Computed values

CaSn (Cmcm)
functional: PBEsol
V/N: 29.4 Å³/atom

TiO2 (P6222)
functional: SevenNet-0 (machine-learned potential)
V/N: 20.1 Å³/atom
measured: TiO2 (P42/mnm): volume = 10.40 Å³/atom (diffraction)

ordered Ta0.75Nb0.25 (Fm-3m)
functional: PBEsol
V/N: 17.6 Å³/atom

K2NiF4-type Ba2RuO4 (I4/mmm)
functional: PET-OMAD-S (machine-learned potential)
V/N: 14.8 Å³/atom